Computed values

compound & symmetry & functional & cell length a [Å] & cell length b [Å] & lattice parameter c [Å] & measured \\
\hline
orthorhombic SiSe2 & Ibam & r2SCANh & 6.223 & 10.059 & 5.867 & a = 5.998, b = 9.669, c = 5.851 Å (diffraction, on the paper's own axes) \\